We ran HSE06@PBE on a sheet of SnF4 in I4/mmm (3 layers) and found that its ionization potential is 12.61 eV. We ran LDA on In$_4$GaBP$_3$As$_3$ in Cm, no. 8 and found that its energy of mixing from In4Ga2P3As3 and In4B2P3As3 in the Cm structure is 7.222 meV/atom. When ordered Ge$_{1.5}$Si$_{1.5}$N$_4$ in P$\bar{6}$, no. 174 is calculated with PBEsol, the lattice constant a is 7.837 Å and the lattice constant c is 2.996 Å. When a neutral H interstitial defect in AlB2-type tantalum diboride (+0.75% biaxial strain in the (0001) plane, 24-atom supercell) is calculated with PBE, the largest shift of a host atom is 0.069 Å. When the caesium nickel chloride (11$\bar{2}$0) surface in P6$_3$/mmc, no. 194 (d$_{slab}$ = 10.6 Å) is calculated with PBEsol, the largest spin moment on one atom is 1.440 μB. We ran rev-vdW-DF2 on Al2Ga2AsPSb2 in Pm and found that its calculated gap between filled and empty levels is 0.041 eV. We ran MACE-MPA-0 (machine-learned potential) on a substitutional O impurity at the N site in ordered MgSn$_{0.5}$Si$_{0.5}$N$_2$ in I$\bar{4}$, no. 82 (1-in-16 replacement) and found that its substitution energy is -2.71 eV. We ran PET-MAD-S 1.6 (machine-learned potential) on the (111) facet of rubidium hexabromoantimonate(IV) in Fm$\bar{3}$m, no. 225 (d$_{slab}$ = 12.3 Å) and found that its surface energy is 0.09 J/m². We ran LDA on the ordered Zr$_{0.5}$Ti$_{0.5}$Si (010) surface in Pmc2$_1$, no. 26 (d$_{slab}$ = 15.4 Å) (remark: doubtful: it includes the strain energy of another functional's geometry) and found that its surface energy is 2.76 J/m². We ran PBEsol on a neutral N vacancy (next to 6 W) in VW2N3 in P-6m2 (24-atom cell, from the pure elements) and found that its defect formation energy is 0.68 eV. When a neutral H interstitial defect in ordered Ge$_{0.125}$Si$_{0.875}$ in Pm, no. 6 (32-atom supercell, Ge-rich conditions) is calculated with r2SCAN (remark: doubtful: it includes the strain energy of another functional's geometry), the defect formation energy is 1.67 eV. We ran r2SCAN0 on a neutral vacant O site in rutile-type silicon(IV) oxide (+1.5% biaxial strain in the (001) plane, 24-atom supercell) and found that its calculated widest gap near the Fermi level is 5.938 eV and its calculated gap between filled and empty levels is 5.938 eV. Experimentally, undoped SiO2 (P42/mnm) has an optical gap of 8.75 eV (single crystal, 290 K, optical absorption threshold). We ran MACE-MPA-0 (machine-learned potential) on TiNb2CN2 in P-3m1 and found that its bulk modulus is 297 GPa. When Sc2PBr2Cl in Pmmm is calculated with PET-MAD-S 1.6 (machine-learned potential), the volume is 24.8 Å³ per atom. When the ordered Ge$_{0.5}$Sn$_{0.5}$O$_2$ (100) surface in Cmmm, no. 65 (d$_{slab}$ = 9.8 Å) is calculated with HSE06@PBE, the calculated band gap is 1.95 eV. When the rock-salt lanthanum monosulphide (001) surface in Fm$\bar{3}$m, no. 225 (d$_{slab}$ = 11.6 Å) is calculated with PET-MAD-S 1.6 (machine-learned potential), the surface energy is 0.62 J/m².